DFT results

triclinic MgSSc2SeTe2 [P1] | HSE06 | calculated smallest direct gap 2.429 eV
La$_2$Ir [Pnnm, orthorhombic] | r2SCAN | energy of formation -0.7 eV/atom
Si$_5$C$_3$ [I-42m, tetragonal], +1.5% uniaxial strain along [001] | Tersoff (force field) | energy relative to the unstrained cell 1.643 meV/atom | uniaxial stress, positive in tension 2.830 GPa
SrMgCo$_2$Si$_2$ [P-3m1, trigonal] | HSE06 (remark: doubtful) | energy of formation -0.3 eV/atom
YPd$_4$Ag [F-43m, cubic] | GAM (remark: without LO-TO splitting) | top optical phonon 261 cm-1
WNbSi$_4$ [P4/nmm, tetragonal] | r2SCAN | phonon-limited resistivity at 300 K 18 μΩ cm
SrV$_2$O$_6$ [C2/m, monoclinic], at 2 GPa | HLE17 | calculated band gap 2.4 eV
LiOsF$_6$ [R-3, rhombohedral] | rVV10+U | largest spin moment on one atom 2.183 μB
HfWTi$_2$Si$_4$ [Pm, monoclinic], on the lattice of HfZrTi2Si4 | AM05 | density of states within about 0.2 eV of the Fermi level 0.556 states/eV per atom
Ti2CSi [P63/mmc] | mBEEF (remark: doubtful) | density of states within about 0.2 eV of the Fermi level 0.372 states/eV per atom
NaSnIrH$_6$ [P3m1, trigonal] | r²SCAN+rVV10 | hole mass (harmonic mean over directions) 0.642 m_e
BaAg2GaGe [I-4m2] | PET-MAD-S 1.6 (machine-learned potential) | volume 24 Å³/atom
Au$_6$TeO$_6$ [R-3, rhombohedral] | PBEsol | calculated band gap 0.0 eV
Ca$_2$PtO$_4$ [Cmmm, orthorhombic] | SevenNet-l3i5 (machine-learned potential) | energy of formation -2.0 eV/atom
Na$_2$AcYS$_4$ [P2/m, monoclinic], at 1.5 GPa | HSE06 | longest distance from Y to its first shell of neighbours 2.787 Å | change in volume -3.420 %
ZnGa$_2$SiN$_4$ [I-42m, tetragonal] | M06 | calculated band gap 4.6 eV
Y2VPO8 [I-4m2] | HSE06 | calculated band gap 4.7 eV
Ag$_3$Zn [P6$_3$/mmc, hexagonal] | r²SCAN+SOC | volume 16 Å³/atom
C$_2$H$_2$O$_4$ [P2$_1$/c, monoclinic], at 2 GPa | rVV10 | lowest optical phonon at the zone centre (negative if imaginary) 83.98 cm⁻¹
CrSbF$_6$ [R-3, rhombohedral], +3% shear strain between [1-100] and [0001] | r²SCAN+rVV10 | net moment 0.4 μB/atom
TiVRu2Si4 [P4/mmm], on the lattice of TiVNi2Si4 | r2SCAN (remark: without LO-TO splitting) | top optical phonon 455 cm-1
AgZnCl$_3$ [Cmc2$_1$, orthorhombic] | r²SCAN+D3(BJ) (remark: doubtful) | hole mass (harmonic mean over directions) 2.716 m_e
Ca2CdZn3Te6 [P3m1] | HSE06 | calculated smallest direct gap 2.022 eV | hole mass (harmonic mean over directions) 0.396 m_e
BaCdSe$_2$O$_6$ [R-3, rhombohedral] | r²SCAN+D3(BJ) | volume 16 Å³/atom; vs measured: BaCdSe2O6 (Pnma): volume 16.10 Å³/atom (273 K, diffraction)